Computed values

- orthorhombic Li2TiTa (space group #25): PBE atomic volume 17 A^3/atom
- monoclinic Cu2In2S3Se (space group #5), -0.5% uniaxial strain parallel to [010]: r2SCANh+D4 calculated E_gap 0.9 eV; vs experiment: CuInS1.5Se0.5 (alloy, I-42d): band gap = 1.3 eV (film, spray pyrolysis)
- monoclinic ZrVS4 (space group #7), ferromagnetic order: PBE (remark: doubtful: it includes the strain energy of another functional's geometry) formation enthalpy -1.0 eV per atom
- Na2CO3 (space group C2/m), +2% biaxial strain in the (010) plane: PET-OMAD-S+D3(BJ) (machine-learned potential) atomic volume 11 A^3/atom; vs experiment: unstrained Na2CO3 (C2/m): volume = 11.56 Å³/atom (295 K, diffraction)
- monoclinic TaPtS4 (space group #10): optB88-vdW (remark: doubtful: it includes the strain energy of another functional's geometry) formation enthalpy -0.8 eV per atom
- Ir2Pd2Si3Ge (space group Pm): PBE atomic volume 15 A^3/atom
- tetragonal Co4Hf4Si7 (space group #139), biaxially strained by +3% in the (001) plane: PBE ε_⊥ (normal to the (001) plane) -1.307 %
- tetragonal Rb2Mg2SbBi (space group #99), -1% uniaxial strain parallel to [001]: PBE calculated E_g^dir 0.748 eV